ordered W$_{0.5}$Mo$_{0.5}$Te$_{2}$ in Pmma, free-standing 2D crystal, layer count 3 by HSE06@PBE -> calculated lowest direct bandgap 1.380 eV
wurtzite SiGe in P63mc, (11-20) surface, 11.9 Å film, hydrogen-capped by DFT-PBE -> γ (relative to bulk and molecular H$_{2}$) 0.246 J m-2
HfTi$_{2}$Nb$_{3}$N$_{6}$ in C2/m by MACE-MPA-0 (machine-learned potential) -> formation energy -1.4 eV/atom
(110)-oriented L21 ScCu$_{2}$In surface, 6.8-Å-thick slab by WC -> electron work function 4.0 eV
ordered W$_{0.25}$Mo$_{0.75}$S$_{0.75}$Se$_{1.25}$ in P3m1, substitutional N on the S site (site 3 of 3), 11.1% N doping by PBE+D3(BJ) -> unit cell dimension a 3.221 Å, c lattice constant 24.86 Å, avg. dopant–NN distance (3 neighbors) 2.022 Å, change in average atomic volume -1.071 %
(0001)-oriented ilmenite-type magnesium metastannate surface, 4.7-Å-thick slab by revPBE+D3(BJ) -> calculated band gap E$_{g}$ 3.2 eV [observed: MgSnO3 (phase not stated): optical gap = 3.38 eV (film, direct allowed, spray-deposited from 1:1 Mg:Sn solution, annealed at 500 C, Tauc plot)]
BaCu$_{2}$Se$_{2}$ in I4/mmm by DFT-r2SCAN -> unit cell dimension a 4.038 Å, c lattice constant 13.19 Å [observed: a = 4.04, c = 13.185 Å (diffraction)]
ordered Ge$_{0.5}$Si$_{0.5}$S$_{2}$ in I$\bar{4}$, neutral Si monovacancy, 30 atoms per supercell, pure elements as reference by PET-MAD-S 1.6 (machine-learned potential) -> E$_{f}$ 4.0 eV
InGa$_{4}$AlN$_{6}$ in P3m1, substitutional Fe on the Ga site (site 2 of 4), 25% Fe doping by DFT-PBEsol -> unit cell dimension a 3.206 Å, c lattice constant 15.87 Å, avg. dopant–NN distance (4 neighbors) 1.952 Å, change in average atomic volume -0.732 %
WGeSi in I4mm by DFT (LDA) -> electronic density of states near the Fermi level (within about 0.2 eV) 0.158 states/eV per atom, Fermi-surface average of v$_{F}$ 4.983 10⁵ m/s
BiSbSeTe$_{2}$ in R3m, free-standing 2D crystal, layer count 3 by DFT (LDA) -> cleavage energy E$_{cl}$ 0.4 J m-2
(100)-oriented Si$_{3}$CGe$_{2}$ surface in I$\bar{4}$m2, 5.5-Å-thick slab by DFT-PBE -> electron work function 4.9 eV
SnGeSe4 in P2/m by PBE+D3(BJ) -> volume per atom 24 Å³/atom
CO2, (0001) film, about 8 Å thick by DFT-PBEsol -> unit cell dimension a 4.022 Å, cell length b 6.967 Å, mean NN distance 1.334 Å, thickness between the outermost atoms 7.618 Å
LiMg$_{6}$GaO$_{8}$ in P4/mmm, neutral Ga-on-Mg antisite (site 3 of 3), 32-atom simulation cell by DFT-PBE -> avg. 1NN radial relaxation around the defect (+ outward, − inward) -0.056 Å, max. displacement of host atoms 0.137 Å
ordered PtGe$_{0.5}$Si$_{0.5}$ in Pmn2$_{1}$ by DFT-PBEsol -> electronic density of states near the Fermi level (within about 0.4 eV) 0.264 states/eV per atom
Lu$_{2}$Pt$_{2}$BiSb in R3m by PET-OMAD-S (machine-learned potential) -> G$_{VRH}$ 48.92 GPa, Young's modulus (Voigt–Reuss–Hill average) 126.2 GPa, elastic modulus C$_{11}$ 165.2 GPa, elastic modulus C$_{12}$ 67.95 GPa, elastic modulus C$_{13}$ 67.20 GPa, elastic modulus C$_{33}$ 165.2 GPa
rutile magnesium fluoride in P4$_{2}$/mnm, at a (001) biaxial strain of -2.4% by HSE06@PBE -> calculated largest E$_{g}$ near the Fermi energy 9.548 eV, calculated HOMO-LUMO gap 9.548 eV [observed: unstrained MgF2 (P42/mnm): optical gap = 11.8 eV (single crystal, approximate one-photon absorption edge)]
GaAl3N3P in P3m1 by MACE-MPA-0 (machine-learned potential) -> elastic modulus C$_{44}$ 66.32 GPa, Poisson's ratio (Voigt–Reuss–Hill average) 0.285, estimated Vickers hardness (empirical correlation) 10.72 GPa, polycrystalline P-wave velocity 8.058 km/s, speed of sound (shear waves, polycrystal) 4.415 km/s, θ$_{D}$^el 627.3 K
HfTaC$_{2}$ in R$\bar{3}$m, substitutional W on the Ta site, 25% W doping by DFT-r2SCAN -> electronic density of states near the Fermi level (within about 0.4 eV) 0.273 states/eV per atom
(001)-oriented InScO$_{3}$ surface in C2/m, 13.1-Å-thick slab by DFT-PBEsol -> specific surface energy 0.8 J m-2
TaNbMo2O11 in R3m, sheet, 1 layer by DFT (LDA) (remark: doubtful) -> electron affinity 6.4 eV
(110)-oriented tetragonal AIS surface, 4.2-Å-thick slab by DFT-PBE -> electron affinity 4.1 eV
rhombohedral SbI3 in R-3, sheet, 2 layers by PBEsol+D3 -> electron affinity 4.0 eV